First-principles data

compound & symmetry & case & method & remark & volume [Å³/atom] & experiment \\
\hline
Sc8InGaAl2N12 & P-1 & -3% biaxial strain in the (001) plane & PET-OMat-S (machine-learned potential) & - & 11 & - \\
InGaPSb & P3m1 & - & PBE & - & 28 & - \\
cuprous aluminate & I-42d & biaxially strained by +1.6% in the (001) plane & SevenNet-0 (machine-learned potential) & - & 12 & unstrained CuAlO2 (R-3m): volume 10.04 Å³/atom (diffraction) \\
Ti3VSi8 & Amm2 & biaxially strained by -1.6% in the (001) plane & LDA & - & 13 & - \\
GaC6 & P6/mmm & - & PET-OMat-S (machine-learned potential) & doubtful: it relaxed to a cell whose proportions differ from the given one's by over 8% & 16 & - \\
diiron arsenide & P4/nmm & - & PBEsol & - & 12 & volume 13.10 Å³/atom (diffraction) \\
L12 Pt3Ni & Pm-3m & biaxially strained by +1% in the (001) plane & MEAM (force field) & - & 14 & - \\
MnAl2B6 & R-3m & - & PBEsol & - & 8 & - \\
ordered Mg0.5Hg0.5Se & P3m1 & - & r2SCAN & - & 28 & - \\
Pt4Au3Ag2Sn3 & P-3m1 & - & PBEsol & - & 17 & - \\
Nd2Mn5B4 & Pbam & - & PBE & - & 12 & - \\
Pb2HfTiO6 & Imm2 & - & LDA+U & - & 13 & - \\
Hf3Si3N8 & C2 & - & r2SCAN & - & 12 & - \\
CeNi4Ge & Cmmm & - & PBE & - & 14 & - \\
Li2BiSbS4 & Pmma & - & r2SCAN+rVV10 & - & 21 & - \\
Mg2ZrTiO6 & I4mm & external pressure of 5 GPa & SevenNet-0 (machine-learned potential) & - & 13 & - \\
RuNi3Si4 & Pm & - & r2SCAN+rVV10 & - & 12 & - \\
TaNbAsP & Imm2 & -1.2% biaxial strain in the (010) plane & LAK & - & 17 & - \\
ordered InSb0.25As0.75 & P3m1 & biaxially strained by +0.8% in the (0001) plane & SevenNet-l3i5 (machine-learned potential) & - & 32 & - \\
MnBi2Te4 & R-3m & under uniaxial strain of +1.5% in the [11-20] direction & PET-OMat-S+D3(BJ) (machine-learned potential) & not the ground state & 31 & unstrained MnBi2Te4 (R-3m): volume 31.69 Å³/atom (diffraction) \\
Cu2SiO4 & I41/amd & - & PBE & - & 12 & - \\
InNbC2 & P63mc & - & PBEsol & - & 15 & - \\
Ga5AlN6 & P3m1 & -0.5% biaxial strain in the (0001) plane & PBEsol & - & 11 & - \\
PtAgCu4 & Cm & - & EAM (force field) & - & 13 & - \\
Ba3ZrTi2O9 & P4mm & - & PBEsol & - & 13 & - \\
delta-molybdenum mononitride & P63mc & biaxially strained by -0.8% in the (0001) plane & r2SCAN & - & 10 & unstrained MoN (P63mc): volume 10.01 Å³/atom (diffraction) \\
magnesium silicon nitride & R3m & biaxially strained by +3% in the (0001) plane & LDA & - & 11 & - \\
aluminum nitride & - & biaxially strained by -0.75% in the (0001) plane & revPBE+D3(BJ) & - & 10 & unstrained AlN (P63mc): volume 10.43 Å³/atom (diffraction) \\
ordered In0.6Ga0.4P & I-4m2 & under uniaxial strain of +2.4% in the [100] direction & PBE & - & 24 & - \\
WZ aluminum arsenide & - & - & PBE & - & 24 & AlAs (F-43m): volume 22.67 Å³/atom (diffraction) \\
MnVNP & Cc & - & PBEsol & - & 11 & - \\
tetragonal BaTiO3 & P4mm & - & PBE & - & 13 & volume 12.81 Å³/atom (298 K, diffraction) \\